Computed values

PBEsol predicts that O6 Ru2 Sr1 (space group P$\bar{3}$1m, #162) ((11$\bar{2}$0) biaxial strain, ε$_{∥}$ = +1.5%, ε$_{⊥}$ = 0) has a strain-induced change in total energy of 3.490 meV atom⁻¹ and a mean in-plane stress σ$_{∥}$ (positive = tensile) of 3.058 GPa.
SevenNet-l3i5 (machine-learned potential) predicts that Cu7 Ni2 (space group P$\bar{3}$1m, #162) has a cell volume per atom of 11.5 Å^3/atom.
PBEsol predicts that C$_{4}$H$_{10}$Cl$_{2}$N$_{6}$O$_{4}$Zn (space group P2$_{1}$/c, #14) (at a pressure of 4 GPa) has a static k value of 5.8.
PBEsol gives Cd1 Co1 Mn1 Si1 (space group P4mm, #99) a cell volume per atom of 12.9 Å^3/atom.
HSE06 gives Hg2 Si1 Te4 (space group I$\bar{4}$2m, #121) a computed minimum vertical band gap of 1.436 eV, a Voigt–Reuss–Hill shear modulus of 13.68 GPa, a Young's modulus (Voigt–Reuss–Hill average) of 34.69 GPa, an elastic constant C$_{11}$ of 39.40 GPa, an elastic constant C$_{12}$ of 13.43 GPa and an elastic constant C$_{13}$ of 20.97 GPa.
r2SCAN predicts that La1 Mn2 Sn2 (space group I4/mmm, #139) has an enthalpy of formation of -0.48 eV atom⁻¹.
PBEsol gives Ge2 V1 (space group I4/mmm, #139) an elastic-constant Debye temperature T$_{D}$ of 524.3 K.
PBEsol+D3(BJ)-ATM gives In1 Pu1 (space group P4/mmm, #123) a D(E) averaged from about 0.4 eV below to about 0.4 eV above E$_{F}$ of 2.113 states/eV per atom, a spin polarization ratio near the Fermi energy of 73.81 % and a maximum local spin moment of 5.071 μB.
EAM (force field) gives Pd7Al (space group I4/mmm) (remark: without LO-TO splitting) a highest phonon wavenumber at q = 0 (without LO–TO splitting) of 274 cm-1.
HSEsol predicts that MnAlGe (space group I4mm) has a computed minimum vertical band gap of 1.997 eV.
LDA gives S (space group P3221) (remark: doubtful: it relaxed to a cell whose proportions differ from the given one's by over 8%) a cell volume per atom of 20.7 Å^3/atom. When S (Fddd) is measured, the volume is 25.78 Å³/atom (diffraction).
PBEsol gives Fe7 Pd1 (space group Pmmm, #47) a MAE per unit volume (positive for easy-axis anisotropy) of 0.085 MJ/m³, an element-resolved orbital moment for the most magnetic element of 0.051 μB, a Hill-averaged Poisson ratio of 0.319, a longitudinal sound speed in the polycrystalline material of 5.661 km s⁻¹, a polycrystalline transverse sound velocity of 2.920 km s⁻¹ and an elastic-constant Debye temperature T$_{D}$ of 428.7 K.
HISS predicts that Co1 Fe5 Rh2 (space group I4/mmm, #139) (-0.75% (001) biaxial strain) has a computed bandgap energy of 0.00 eV.
PET-OMat-S (machine-learned potential) predicts that As1 Ge1 Ni5 (space group P4/mmm, #123) has a Voigt–Reuss–Hill shear modulus of 67.82 GPa, a Young's modulus (Voigt–Reuss–Hill average) of 180.0 GPa, an elastic constant C$_{11}$ of 237.6 GPa, an elastic constant C$_{12}$ of 128.2 GPa, an elastic constant C$_{13}$ of 150.8 GPa and an elastic constant C$_{33}$ of 230.2 GPa.
r2SCAN predicts that Li2 Rb1 Se1 Te1 Tl1 (space group Pm, #6) ((001) biaxial strain, ε$_{∥}$ = +3%, ε$_{⊥}$ = 0) has a computed minimum vertical band gap of 2.018 eV.
PBEsol gives Mo1 P2 (space group Cmc2$_{1}$, #36) (+1.6% (001) biaxial strain) a D(E) averaged from about 0.2 eV below to about 0.2 eV above E$_{F}$ of 0.179 states/eV per atom, a strain-induced change in total energy of 8.729 meV atom⁻¹ and a mean in-plane stress σ$_{∥}$ (positive = tensile) of 5.950 GPa.
r2SCAN predicts that PbCdSTe (space group R3m) (+3% biaxial strain in the (0001) plane) has a cell volume per atom of 28.0 Å^3/atom.
PBEsol predicts that Ba1 C5 La1 Ti2 (space group P4/mmm, #123) has a bulk modulus K of 124 GPa.
CHGNet 0.3.0 (machine-learned potential) gives F4 Ir1 (space group Fdd2, #43) (at a pressure of 2.5 GPa) a cell volume per atom of 12.6 Å^3/atom.
optPBE-vdW predicts that Lu3 O1 (space group P6$_{3}$22, #182) has an enthalpy of formation of -1.46 eV atom⁻¹.
r2SCAN+D3(BJ) gives Ga5Al3Se7S (space group P3m1) (+3% shear strain between [11-20] and [0001]) a mean nearest-neighbor separation of 2.433 Å, a minimum distance from Ga to its nearest neighbors of 2.373 Å and a maximum first-shell bond length around gallium of 2.481 Å.
HSE06+D3 gives As1 Cl1 Te1 (space group C2/m, #12) an electron effective mass m* of 0.29 m_0.
optB88-vdW gives Al7 Nb2 Ni2 Ta1 (space group Cm, #8) (+1% (100) biaxial strain) a D(E) averaged from about 0.4 eV below to about 0.4 eV above E$_{F}$ of 0.624 states/eV per atom.
WC predicts that Hf1 Mo4 O16 Zr1 (space group C2, #5) (+1% (001) biaxial strain) has a computed bandgap energy of 2.85 eV.